* ZrSiC2 in P63mc: GW (G0W0 from PBEsol) calculated min. direct gap 1.208 eV
* HgZn3Te4 in P3m1, +3% biaxial strain in the (11-20) plane: PET-MAD-S 1.6 (machine-learned potential) strain energy per atom 14.22 meV atom⁻¹, avg. in-plane stress (+ = tension) 2.437 GPa
* bcc In: PET-OMat-S (machine-learned potential) single-crystal elastic constant C11 43.30 GPa, single-crystal elastic constant C12 35.21 GPa, single-crystal elastic constant C44 -0.10 GPa
* W4Mo3 in Fmm2, -2% uniaxial strain along [010]: GGA-PBEsol cell parameter a 3.160 angstrom, unit-cell parameter b 4.359 angstrom, c-axis length 31.41 angstrom, density 15.71 g cm⁻³, ⟨dNN⟩ 2.692 angstrom, smallest first-neighbour distance of tungsten 2.692 angstrom
* WMo2S4Se2 in Cm, +1.5% uniaxial strain along [010], other dimensions held: PBE+D3(BJ) (remark: doubtful) effective mass of electrons 0.63 m₀
* BaMnAu2 in P4/mmm: GGA-PBEsol DOS within ~0.2 eV of EF 0.663 states/eV per atom, mean Fermi speed 4.821 10⁵ m/s, spin polarisation in the vicinity of the Fermi level -42.84 %, largest local spin magnetic moment μ_spin 3.962 Bohr magnetons
* Li4SiGeO6 in Cm, -2.4% uniaxial strain along [001]: GGA-PBEsol calculated electronic band gap 4.2 eV
* vacancy-ordered double perovskite Cs2SnCl6 in Fm-3m: HSEsol calculated electronic band gap 3.9 eV; vs experimental value: optical gap 4.66 eV (diffuse reflectance)
* ordered Sn0.0625Ge0.0625Si0.875 in P-42m: r2SCAN+rVV10+SOC (remark: doubtful: it includes the strain energy of another functional's geometry) formation energy per atom 0.0 eV/atom
* Gd6Pd13Zn4 in Im-3m: PBE+U cell parameter a 9.595 angstrom
* FeCoPtNi in Pmm2, +1.6% uniaxial strain along [010]: vdW-DF-C09 calculated electronic band gap 0.0 eV
* BaPbO3 in Pm-3m, on the lattice of BaMoO3: GGA-PBEsol ⟨dNN⟩ 2.173 angstrom, Pb-site bond length averaged over the 6 nearest neighbours 2.007 angstrom
* ordered WSe1.5Te0.5, two-dimensional (2D) nanosheet, +1.5% uniaxial strain in its plane, at right angles to a shortest lattice vector: r²SCAN (remark: doubtful) conduction band minimum below the vacuum level 4.0 eV
* WS3 in Pm-3m, +4.5% biaxial strain in the (001) plane, other dimensions held: optB88-vdW (remark: doubtful) lowest q = 0 optical phonon frequency ν_opt (minus sign if imaginary) -155.3 cm^-1
* Sr2FeTaO6 in P4/mmm: GGA-PBEsol DOS within ~0.2 eV of EF 0.268 states/eV per atom, spin polarisation in the vicinity of the Fermi level -46.22 %, largest local spin magnetic moment μ_spin 3.031 Bohr magnetons
* beta-cristobalite SiO2 in I-42d, +1.5% biaxial strain in the (001) plane: LDA calculated min. direct gap 5.738 eV; vs experimental value: unstrained SiO2 (P42/mnm): optical gap 8.75 eV (single crystal, 290 K, optical absorption threshold)
* Cd4HgTe5 in Imm2: MACE-MPA-0 (machine-learned potential) formation energy per atom -0.4 eV/atom
* InAlPSb in R3m: GGA-PBE density 4.366 g cm⁻³, ⟨dNN⟩ 2.585 angstrom, cell parameter a 4.264 angstrom, c-axis length 21.35 angstrom, Al-site bond length averaged over the 4 nearest neighbours 2.575 angstrom
* ordered Ga0.75Al0.25P in Amm2, -1.5% biaxial strain in the (001) plane: GGA-PBEsol strain energy per atom 4.199 meV atom⁻¹, avg. in-plane stress (+ = tension) -2.166 GPa
* In2Ga3AlP6 in Cm: GFN1-xTB (tight binding) θD from elastic constants 348.1 K
* LaPd2Ge2 in I4/mmm, +1% uniaxial strain along [100]: r²SCAN V/N 20 Å3/atom
* GeWO5 in I4mm, on the lattice of SnWO5: HSE06@PBE calculated min. direct gap 2.852 eV
* Si2COS in Cc, -0.8% uniaxial strain along [010]: GGA-PBE calculated electronic band gap 2.7 eV
* 1T-HfSe2 in P-3m1, +1.2% shear strain between [11-20] and [0001]: PBE+D3(BJ) calculated electronic band gap 0.2 eV; vs experimental value: unstrained HfSe2 (CdI2 type, P-3m1): band gap 1.13 eV (indirect, optical absorption)